First-principles data

| Crystal | Space group | Case | measured | Method | Remark | Result |
|---|---|---|---|---|---|---|
| Cd₄P₆ICl | C2 | (010) plane strained biaxially by +0.8% | - | PBE | - | theoretical bandgap 1.1 eV |
| YScInN₃ | P3m1 | - | - | PET-MAD-S 1.6 (machine-learned potential) | - | E_f -1.4 eV atom⁻¹ |
| Sn₃SiO₈ | Immm | - | - | RPBE | - | theoretical bandgap 1.6 eV |
| MnCo₂Ni | Pmma | uniaxial strain ε = +1% along [010] | - | PBE | - | longest Mn–neighbour distance in the first coordination sphere 2.526 angstrom; mean lateral strain ε_lat -0.245 % |
| GeTi₂SnS₆ | P4/mmm | - | - | r2SCAN | doubtful: it includes the strain energy of another functional's geometry | E_f -0.6 eV atom⁻¹ |
| Ba₂PbTiO₆ | Fm-3m | - | - | r²SCAN+rVV10 | - | lowest optical phonon frequency at Γ (imaginary shown as negative) 74.44 cm⁻¹ |
| manganese(II) selenide | F-43m | spin-paired calculation | - | PBE | doubtful | electronic DOS in a window of about ±0.4 eV centered on the Fermi energy 1.205 states/eV per atom |
| ScYGaN₃ | C2/c | - | - | PBE | - | volume 12 Å3/atom |
| ScMnCo | Imma | +3.38% [010]/[001] shear strain | - | BLYP | not the ground state | theoretical bandgap 0.0 eV |
| PtCo₃SnS₂ | R-3m | - | - | RPBE | doubtful: it includes the strain energy of another functional's geometry | E_f 0.0 eV atom⁻¹ |
| Sn₃Ge₃Si₂ | Pmm2 | ε = +2% along [010], all other strain components zero | - | PBE+D3(BJ) | - | E(ε) − E(0) 3.559 meV/atom; uniaxial stress (tension positive) 2.072 GPa |
| β-silicon nitride | - | - | formation enthalpy = -828 kJ/mol (powder, 298.15 K, fluorine combustion calorimetry) | PBE | doubtful: it includes the strain energy of another functional's geometry | E_f -1.0 eV atom⁻¹ |
| Al₈P₇As | R3m | - | - | PBE | - | lattice parameter along the a axis 3.912 angstrom; length of lattice vector c 76.68 angstrom; ρ 2.488 g/cm^3; mean nearest-neighbour (NN) spacing 2.388 angstrom; minimum first-shell distance around As 2.431 angstrom; longest As–neighbour distance in the first coordination sphere 2.473 angstrom |
| Hg₃Te₂S | P-3m1 | - | - | PBEsol | - | volume 25 Å3/atom |
| SrLiMnAs₂ | I-4m2 | - | - | PBEsol | - | electronic DOS in a window of about ±0.2 eV centered on the Fermi energy 0.342 states/eV per atom; spin polarization P close to the Fermi level 14.58 %; highest spin magnetic moment among all atomic sites 3.465 μ_B |
| SnSi₅Ge₆ | Pm | uniaxial strain ε = +1.6% along [100] | - | r2SCAN | - | mh* (harmonic average over directions) 0.137 m_e; E(ε) − E(0) 2.486 meV/atom; uniaxial stress (tension positive) 2.280 GPa |
| W₂MoN₃ | Imm2 | (001) plane strained biaxially by +1.2% | - | PBEsol | - | electronic DOS in a window of about ±0.4 eV centered on the Fermi energy 0.537 states/eV per atom; E(ε) − E(0) 6.929 meV/atom; mean in-plane stress σ∥ (positive = tensile) 9.190 GPa |
| Cs2PtI6 | Fm-3m | - | band gap = 1.3 eV (powder, experimental gap) | HSE06@PBE | - | theoretical bandgap 1.3 eV |
| SnSi₂ | P6/mmm | - | - | r2SCAN | - | E_f 0.6 eV atom⁻¹ |
| aluminum nitride | - | - | volume = 10.43 Å³/atom (diffraction) | LAK | - | volume 10 Å3/atom |
| In₅NP₃As | P1 | chemically ordered, P1 | - | PBE+D3(BJ) | - | volume 24 Å3/atom |
| TiNbVN₃ | P-6m2 | ordered, space group P-6m2, 0% unlike pairs | - | PBE | - | volume 10 Å3/atom |
| Fe₂CoGa | P4/mmm | - | - | PBE | - | lowest optical phonon frequency at Γ (imaginary shown as negative) 160.3 cm⁻¹ |
| WSn2 | P6422 | - | - | PBE | - | E_f 0.5 eV atom⁻¹ |